Cd3Hg3S2Se4 (P3m1) was studied in Stillinger-Weber (force field), where its bulk modulus equals 56 GPa.

Within r2SCAN+D3(BJ), trigonal S₅SeSn₃ (P3m1, No. 156) is found to have a volume of 23 Å³/atom.

hexagonal GePtZn₂ (P6₃/mmc, No. 194) was studied in HSE06 hybrid DFT, where its computed band gap equals 0.0 eV.

rhombohedral InSbTeZn (R3m, No. 160) was studied in PBEsol+D3 (remark: doubtful: it includes the strain energy of another functional's geometry), where its energy of formation equals -0.2 eV/atom.

monoclinic Fr₃Lu₂S₆Y (C2/m, No. 12) (at 2 GPa) was studied in HSE06 hybrid DFT, where its longest distance from Y to its first shell of neighbours equals 2.748 Å and its change in volume equals -4.055 %.

Rb4Te3Se (Pm) (+1.5% biaxial strain in the (001) plane) was studied in HSE06 hybrid DFT, where its volume equals 41 Å³/atom.

RbAlAsH (P63mc) was studied in HSE06 hybrid DFT, where its elastic constant C33 equals 52.89 GPa, its elastic constant C44 equals 21.92 GPa, its Poisson's ratio (Hill average) equals 0.227, its longitudinal speed of sound in a polycrystal equals 4.527 km/s, its transverse speed of sound in a polycrystal equals 2.691 km/s and its elastic Debye temperature equals 310.5 K.

rhombohedral Al₂NiTi₂ (R3m, No. 160) was studied in DFT (PBEsol) (remark: doubtful), where its lattice constant c equals 32.34 Å.

Au2Ge (Fm-3m) was studied in DFT (PBEsol), where its bulk modulus equals 114 GPa.

Within EV93, HfZrAg8 (C2/m) (+2.4% uniaxial strain along [100]) is found to have a density of states within about 0.2 eV of the Fermi level of 0.441 states/eV per atom.

Within DFT (PBEsol), orthorhombic Ge₂Pd (Cmce, No. 64) is found to have a volume of 17 Å³/atom.

orthorhombic Ag₅Pt₃ (Cmmm, No. 65) (+4.5% shear strain between [100] and [010]) was studied in EAM (force field), where its energy relative to the unstrained cell equals 5.172 meV/atom and its shear stress equals 2.390 GPa.

Within TM, tetragonal ordered Mg₀.₅Hg₀.₅GeP₂ (I4̄, No. 82) (remark: doubtful) is found to have a mean electron mass of 0.15 m_e.

Within AM05, tetragonal ordered MgSn₀.₅Ge₀.₅P₂ (I4̄, No. 82) is found to have a mean electron mass of 0.15 m_e.

rhombohedral ordered Ba₀.₈Ca₀.₂Te (R3̄m, No. 166) (-1.5% biaxial strain in the (0001) plane) was studied in HSE06 hybrid DFT, where its volume equals 41 Å³/atom.

Within M06-HF, triclinic C₁₄H₄S₁₂ (P1̄, No. 2) (+2% uniaxial strain along [010]) is found to have a computed smallest direct gap of 7.100 eV.

tetragonal NiPdPt₅Si₂ (I4̄m2, No. 119) (+1% biaxial strain in the (001) plane) was studied in PET-MAD-S 1.6 (machine-learned potential), where its volume equals 16 Å³/atom.

Within DFT-LDA, tetragonal AlGaMn₂N (P4/mmm, No. 123) (remark: doubtful: it includes the strain energy of another functional's geometry) is found to have an energy of formation of -0.2 eV/atom.

orthorhombic AsKO₆Zr₂ (Amm2, No. 38) (at 6 GPa) was studied in WC, where its mean electron mass equals 0.94 m_e.

trigonal ordered Mg₀.₂₅Cd₀.₇₅S₀.₇₅Te₀.₂₅ (P3m1, No. 156) was studied in DFT (PBEsol), where its volume equals 26 Å³/atom.

rhombohedral Ba₂BrSb (R3̄m, No. 166) was studied in DFT (PBEsol), where its elastic constant C13 equals 16.78 GPa, its elastic constant C33 equals 24.71 GPa, its elastic constant C44 equals 16.17 GPa, its Poisson's ratio (Hill average) equals 0.264, its longitudinal speed of sound in a polycrystal equals 2.861 km/s and its transverse speed of sound in a polycrystal equals 1.620 km/s.

trigonal CrHf₃N₆Ta₂ (P3m1, No. 156) was studied in MACE-MPA-0 (machine-learned potential), where its elastic constant C44 equals 73.36 GPa, its Poisson's ratio (Hill average) equals 0.322, its longitudinal speed of sound in a polycrystal equals 5.762 km/s, its transverse speed of sound in a polycrystal equals 2.950 km/s and its elastic Debye temperature equals 446.6 K.

In the lab, As4S3 (Pnma) shows a volume of 26.08 Å³/atom (diffraction). rhombohedral As₄S₃ (R3̄m, No. 166) was studied in r2SCAN+D3(BJ), where its volume equals 21 Å³/atom.

monoclinic S₃Sc₅SeSi (Cm, No. 8) (-3.6% biaxial strain in the (010) plane, other dimensions held) was studied in r2SCAN meta-GGA, where its mean distance to the nearest neighbour equals 2.534 Å, its shortest distance from Si to its first shell of neighbours equals 2.520 Å and its longest distance from Si to its first shell of neighbours equals 2.660 Å.